Compound  Space group  System  Theory  Result  lab value
Ba3Sr  Fm-3m  -  PET-MAD-S 1.6 (machine-learned potential)  volume 61 Å³ per atom  -
orthorhombic Hf₂Co₃GeSi₃  Amm2  -  PBE  volume 14 Å³ per atom  -
trigonal RuIrCo  P3m1  neutral V_{Ir} center, 27 atoms/cell  LDA  density of states within about 0.4 eV of the Fermi level 1.365 states/eV per atom; spin polarisation near the Fermi level -3.68 %; largest spin moment on one atom 0.937 μB  -
rhombohedral ordered InP₀.₈As₀.₂  R3m  -  LDA  bulk modulus 69 GPa  -
rutile MoO2  P42/mnm  (001) surface, 8.0 Å film  PBEsol  work function 3.9 eV  MoO2 (monoclinic distorted rutile, P21/c): work function = 5.15 eV (VLEED)
rhombohedral Si₆C₅Ge  R3  As_{Ge} center, substituted fraction x = 1/4  LDA  computed widest gap near the Fermi level 1.531 eV; computed gap between filled and empty levels 0.000 eV  -
Cu  -  (111) surface slab, ~10 Å thick, outermost Cu replaced by In  LDA  density of states within about 0.2 eV of the Fermi level 0.284 states/eV per atom  -
LaB12  Fm-3m  -  PBE  lattice constant a 7.621 Å; density 4.032 g/cm³; mean distance to the nearest neighbour 1.850 Å; shortest distance between two atoms 1.768 Å  -